| Compound | Symmetry | Case | Functional | Remark | Result | experiment |
|---|---|---|---|---|---|---|
| rock salt YN | Fm-3m, No. 225 | - | DFT-PBEsol | - | formation energy per atom -1.87 eV atom⁻¹ | formation enthalpy = -71.5 kcal/mol (fcc, 298 K) |
| GeSe | - | 2D sheet | DFT-PBEsol | without LO-TO splitting | maximum zone-center phonon frequency (no LO-TO splitting) 238 cm⁻¹ | - |
| wurtzite MgO | P63mc, No. 186 | - | rigid-ion Morse (force field) | - | volume per atom 12.1 A^3/atom | MgO (Fm-3m): volume = 9.35 Å³/atom (300 K, diffraction) |
| orthorhombic Sn4PbSi3 | Pmm2, No. 25 | - | DFT-r2SCAN | - | calculated density 5.380 g/cm3; ⟨dNN⟩ 2.617 Å; lattice parameter a 4.329 Å; length of lattice vector b 4.359 Å; c-axis lattice parameter 12.54 Å; average distance from the Pb site to its 4 nearest neighbors 2.843 Å | - |
| rhombohedral ScGa2AlO6 | R3, No. 146 | - | DFT-PBE | - | lowest optical-branch frequency at the BZ center (negative for an imaginary mode) 171.3 cm⁻¹ | - |
| trigonal CaPb2PSb | P3m1, No. 156 | - | DFT-PBE | - | bulk modulus 25 GPa | - |
| trigonal Ti8Al4CN3 | P-3m1, No. 164 | (10-10) biaxial strain, ε∥ = +1.5%, ε⊥ = 0 | DFT-PBE | - | ⟨dNN⟩ 2.290 Å; minimum first-shell distance around N 2.088 Å; longest N–neighbour distance in the first coordination sphere 2.110 Å | - |
| tetragonal CaTiO2S | P4/mmm, No. 123 | - | DFT-PBE | - | elastic stiffness c33 163.1 GPa; elastic stiffness c44 43.25 GPa; νH 0.248; speed of sound (longitudinal, polycrystalline) 8.000 km/s; transverse wave speed cT in a polycrystalline solid 4.633 km/s; ΘD (elastic) 620.5 K | - |
| WSiC2 | R3m | - | DFT-PBEsol | - | calculated density 8.490 g/cm3; ⟨dNN⟩ 1.927 Å; lattice parameter a 3.089 Å; c-axis lattice parameter 16.76 Å; average distance from the W site to its 4 nearest neighbors 2.049 Å | - |
| tetragonal perovskite BaTiO3 | - | - | MACE-MPA-0 (machine-learned potential) | - | formation energy per atom -3.23 eV atom⁻¹ | formation enthalpy = -1659.8 kJ/mol (298 K) |
| monoclinic PbSi2S | Cm, No. 8 | external pressure of 4.5 GPa | DFT-PBE | - | calculated band gap Eg 0.00 eV | - |
| cristobalite-type BPO4 | I-4 | - | DFT-PBEsol | - | calculated band gap Eg 7.35 eV | - |
| orthorhombic FeCoB2 | Pmn21, No. 31 | (001) biaxial strain, ε∥ = +3%, ε⊥ = 0 | DFT-PBEsol | - | ⟨dNN⟩ 1.977 Å; minimum first-shell distance around B 1.844 Å; longest B–neighbour distance in the first coordination sphere 1.844 Å | - |
| rhombohedral Mn2Ni4InGa | R-3m, No. 166 | - | DFT-PBEsol | - | lattice parameter a 4.116 Å; c-axis lattice parameter 20.36 Å; calculated density 8.825 g/cm3; ⟨dNN⟩ 2.448 Å | - |
| rhombohedral InGaAsSb | R3m, No. 160 | (0001) biaxial strain, ε∥ = +3.6%, ε⊥ = 0 | DFT-PBE | - | density of states within about 0.2 eV of the Fermi energy 0.119 states/eV per atom; E_strain 22.32 meV per atom; average in-plane stress (tensile positive) 3.049 GPa | - |
| hexagonal Y4As2S3 | P-6m2, No. 187 | - | PET-MAD-S 1.6+D3(BJ) (machine-learned potential) | - | volume per atom 25.4 A^3/atom | - |
| orthorhombic SiC | Fmmm, No. 69 | - | DFT-PBEsol | without LO-TO splitting | maximum zone-center phonon frequency (no LO-TO splitting) 1135 cm⁻¹ | SiC (3-layer polytype, F-43m): highest zone-centre phonon = 795 cm⁻¹ (Raman) |
| rhombohedral ScBi2TiO6 | R3, No. 146 | - | PET-OMat-S (machine-learned potential) | - | GH 39.87 GPa; polycrystalline Young's modulus (Hill) 106.9 GPa; elastic stiffness c11 197.4 GPa; elastic stiffness c12 117.6 GPa; elastic stiffness c13 80.02 GPa; elastic stiffness c33 116.3 GPa | - |
| Mg2GeZnO4 | P4/mmm | - | DFT-r2SCAN | - | volume per atom 10.5 A^3/atom | - |
| orthorhombic CaYAl8 | Cmmm, No. 65 | - | DFT-PBE | - | calculated band gap Eg 0.00 eV | - |
| Hf2ZrSiO8 | I-4m2 | - | HSEsol | - | calculated minimum vertical band gap 5.778 eV | - |
| monoclinic SnGeSiN4 | Pm, No. 6 | (100) biaxial strain, ε = -3.6% | PET-OMAD-S+D3(BJ) (machine-learned potential) | - | volume per atom 12.2 A^3/atom | - |
| Ru2CoIrSi8 | R3m | - | PW91 | - | calculated band gap Eg 0.00 eV | - |
| rhombohedral Mn3SnAs | R-3m, No. 166 | - | DFT-PBE | not the ground state | calculated density 6.414 g/cm3; ⟨dNN⟩ 2.453 Å; lattice parameter a 5.500 Å; c-axis lattice parameter 10.62 Å; average distance from the As site to its 6 nearest neighbors 2.378 Å | - |
| rock salt SrS | Fm-3m, No. 225 | - | DFT-r2SCAN | - | volume per atom 27.7 A^3/atom | volume = 27.14 Å³/atom (diffraction) |
| FeB-type HfSi | Pnma, No. 62 | +4.5% shear deformation between [001] and [010] | LDA (VWN) | - | density of states within about 0.2 eV of the Fermi energy 0.225 states/eV per atom | - |
| CsCl-type ScCd | - | - | DFT (LDA) | - | volume per atom 20.2 A^3/atom | - |
| tetragonal rutile SnO2 | - | (001) biaxial strain, ε = +2.4% | PET-OMat-S+D3(BJ) (machine-learned potential) | - | lowest optical-branch frequency at the BZ center (negative for an imaginary mode) 132.9 cm⁻¹ | - |
| CeLaTe6 | - | sheet, +1% biaxial strain in its plane | DFT-r2SCAN | doubtful | density of states within about 0.2 eV of the Fermi energy 0.342 states/eV per atom; electron spin polarization in an energy window around EF 43.44 % | - |
| trigonal ordered CdS0.5Se0.5 | P3m1, No. 156 | external pressure of 2 GPa | Stillinger-Weber (force field) | - | lowest optical-branch frequency at the BZ center (negative for an imaginary mode) 86.12 cm⁻¹ | - |
| CdSnGe2O7 | C2 | -2.4% biaxial strain in the (001) plane | r2SCAN+rVV10 | - | calculated band gap Eg 2.66 eV | - |
| cubic PbZrO3 | Pm-3m, No. 221 | - | DFT-PBE | - | calculated minimum vertical band gap 2.404 eV | - |